Computed values

[G₀W₀@r²SCAN] B1 PbS, start: r²SCAN: minimum direct G0W0 band gap (r2SCAN starting point) = 0.92 eV, minimum direct gap minus fundamental gap from G0W0 on top of r2SCAN = 0.00 eV [experiment: smallest direct gap = 0.41 eV (rocksalt, 300 K, direct)]
[DFT-PBEsol] Hf4N5H2 (P-3m1): surface energy of the most stable facet and termination = 0.09 J/m², Φ (lowest-energy face, lowest-energy termination) = 2.26 eV
[DFT (r2SCAN)] (30-31)-oriented intermetallic LaNi2Rh3 surface (P6/mmm), non-spin-polarized: γ_surf = 1.98 J/m²
[DFT (r2SCAN)] vanadium technetium silicide V2Tc2Si (I4/mmm): bulk modulus K = 254 GPa
[DFT (r2SCAN)] lithium tantalum nitride Li6Ta7N14 (R-3): volumetric mass density = 8.57 g cm⁻³, energy relative to the most stable decomposition products = 125 meV/atom, cohesive energy of the solid = 6.03 eV/atom, total density of states (TDOS) at E_F = 0.25 per eV per atom
[DFT (r2SCAN)] Ca6Mg21Si2 (R3m), interstitial H: E_b of one added H atom = 0.67 eV, V(host + one H atom) − V(host) = -7.6 Å^3, change in total cell magnetisation on addition of one hydrogen atom = 0.00 μ_B
[DFT (r2SCAN)] intermetallic YNiSn (Pnma): V/N = 20.2 A^3/atom [experiment: volume = 20.30 Å³/atom (diffraction)]
[the study of a defect (r²SCAN+rVV10, against HSE06's band edges, with one trapped carrier's self-interaction removed)] MgTe2O5 (Pbcn), Sb on Te's site: dopant formation energy at mid-gap = 0.65 eV
[r²SCAN with independent particles and HSE06's gap, where absorption reaches 1 per μm] magnesium mercury beryllium fluoride Mg3Hg2Be5F20 (I41/a), gap: HSE06, wavelength: 589, thickness: 500 (remark: by direct transitions alone, 0.47 eV above the indirect gap): threshold energy hν for an absorption coefficient of 1 per micron = 6.45 eV
[DFT-PBEsol] (1 1 0)-oriented L12 SnPt3 surface (Pm-3m): work function Φ = 4.95 eV
[DFT (r2SCAN)] titanium molybdenum boride TiMo2B4 (Immm), (1 1 0) face: work function Φ = 4.49 eV
[DFT (r2SCAN)] magnesium manganese tantalum nitride Mg4MnTaN6 (Fdd2), (0 1 0) face: work function Φ = 4.66 eV
[DFT (r2SCAN)] WBiBaKO6 (P21/m): theoretical energy band gap = 3.21 eV
[r²SCAN+U] copper magnesium oxide CuMg4O5 (Pnnm), (2 1 0) face: γ_surf = 1.21 J/m²
[DFT (r2SCAN)] aluminum hafnium tantalum oxide AlHfTa5O16 (P2): V/N = 11.5 A^3/atom
[r²SCAN+U+rVV10] Cs2W2O7 (Cmce), (001) surface: ionisation energy = 6.48 eV